Simulation summary

(010) monoclinic Y8ZnAl2 surface in C2/m, film thickness 7.6 Å by r²SCAN → calculated band gap 0.00 eV
Rb2KOCl in Cmcm by r²SCAN+D4 → calculated band gap 1.58 eV
monoclinic CsRbNa2Cu2P2 in Pm by GW (G0W0@HSE06) → calculated band gap 1.63 eV
(11-20) hexagonal Ba2Ga3Si surface in P-6m2, film thickness 6.5 Å by GGA-PBEsol → calculated band gap 0.00 eV
rhombohedral MnC2O6 in R-3 by HISS → calculated band gap 3.89 eV
(100) orthorhombic LuFeO3 surface, film thickness 11.0 Å by HSE → calculated band gap 2.37 eV [lab value: LuFeO3 (Pnma): optical gap = 2.06 eV (taking the gap as direct, at an unstated temperature, from a Tauc plot of absorbance, on a powder)]
orthorhombic CoPS in Pmn2_1 by HISS → calculated band gap 1.62 eV [lab value: CoPS (pyrite-type derivative, tetragonal): band gap = 0.4 eV (298 K)]
CdHg2SeTe2 in Cmc21, (010) surface, 3.9 Å film by HSE12s → calculated band gap 1.88 eV
(101) tetragonal CrAl surface in P4/nmm, film thickness 10.6 Å by HSEsol → calculated band gap 0.00 eV
(010) orthorhombic Y4AlSe2 surface in Cmcm, film thickness 13.2 Å by HSE → calculated band gap 0.00 eV
(11-20) trigonal HfTi2C2N surface in P3m1, film thickness 6.2 Å by HSE → calculated band gap 0.00 eV
(100) tetragonal NbWMo3 surface in I4mm, film thickness 7.9 Å by GGA-PBEsol → calculated band gap 0.00 eV
(100) inverse trirutile Cr2WO6 surface, film thickness 9.1 Å by r²SCAN (remark: not the ground state) → calculated band gap 0.34 eV
tetragonal Zr2TiPd5 in I4/mmm by HSE → calculated band gap 0.00 eV
monoclinic Ta3Nb3W in Cm by r²SCAN → calculated band gap 0.00 eV
hexagonal V4InAlC2 in P-6m2 by HSEsol → calculated band gap 0.00 eV